DFT results

When tetragonal SrPdCl4 [I4/mcm, tetragonal] is calculated with hybrid DFT (HSE06), the calculated band gap is 2.52 eV.
In the lab, ZnIn2Se4 (I-4) shows a band gap of 1.82 eV. When defect chalcopyrite ZnIn2Se4 is calculated with hybrid DFT (HSE06), the calculated band gap is 1.95 eV.
When orthorhombic TiRhAs [Pnma, orthorhombic] is calculated with r²SCAN+rVV10, the calculated band gap is 0.00 eV.
When GaOCl [Pca21] is calculated with hybrid DFT (HSE06), the calculated band gap is 4.37 eV.
When Cu3VS4 (P-43m) is measured, the band gap is 1.55 eV (powder, optical spectroscopy). We ran hybrid DFT (HSE06) on sulvanite (Cu3VS4) and found that its calculated band gap is 2.03 eV.
When trigonal Rb2O [P-3m1, trigonal] is calculated with HSE06+D3, the calculated band gap is 2.22 eV.
We ran r²SCAN+rVV10 on tetragonal Cs2Ru3Ir3P5 [I-4m2, tetragonal] and found that its calculated band gap is 0.00 eV.
Experiment gives CaMg2N2 (P-3m1) a band gap of 3.25 eV (powder, optical reflectance). We ran hybrid DFT (HSE06) on trigonal CaMg2N2 [P-3m1, trigonal] and found that its calculated band gap is 3.26 eV.